First-principles data

Compound & Symmetry & Case & Functional & Remark & Static permittivity & measured \\
\hline
SnGe$_2$Si$_3$N$_8$ & No. 6 & biaxial ε$_∥$ = -2.4%, (010) plane & r²SCAN & - & 10 & - \\
ZnPb$_3$O$_4$ & No. 99 & - & PBE+D3(BJ) & - & 16 & - \\
ordered AlP$_{0.25}$As$_{0.75}$ & No. 115 & - & PBEsol & - & 11 & - \\
Li$_5$NCl$_2$ & No. 166 & - & r²SCAN & - & 10 & - \\
YAlN2 & R-3m & - & PBEsol & - & 34 & - \\
BaCdAsF & No. 129 & lattice parameters set to BaCdPF values & PBEsol & doubtful & 17 & - \\
HfZrO4 & Pmmn & -2% biaxial strain in the (001) plane & PBEsol & - & 37 & Hf0.5Zr0.5O2 (ferroelectric orthorhombic, Pca21): static permittivity = 40 (film, 10 nm, C-V measurement) \\
Y$_2$HfTiO$_7$ & No. 8 & - & PBE & - & 12 & - \\
LiIO$_3$ & No. 173 & +1% [0001] uniaxial strain & PBEsol & - & 9 & unstrained LiIO3 (P63): static permittivity = 6.6 (for longitudinal-wave transducer element) \\
delafossite CuLaO2 & R-3m & - & PBEsol & - & 12 & - \\
CsI & No. 225 & biaxial ε$_∥$ = +2%, (111) plane & PBEsol & - & 6 & unstrained CsI (Pm-3m): static permittivity = 6.31 \\
otavite (CdCO$_3$) & - & biaxial ε$_∥$ = -3.6%, (10-10) plane & PBEsol+D3(BJ)-ATM & - & 12 & - \\
LaCuOSe & P4/nmm & - & PBEsol & - & 21 & - \\
LaOCl & No. 129 & - & PBEsol & - & 15 & LaOCl (P4/nmm): static permittivity = 10.8 (nanostructure, along c) \\
NaAgCl$_2$ & No. 123 & - & PBE & - & 11 & - \\
O3-NaCoO2 & R-3m & at 5 GPa & PBE & doubtful & 10 & - \\